Simulation summary

In experiments on TmAu (Pm-3m), the volume is 21.80 Å³/atom (diffraction). Calculations on CsCl-type TmAu [Pm-3m] with MS2 yield a mean atomic volume of 21.4 Å³/atom.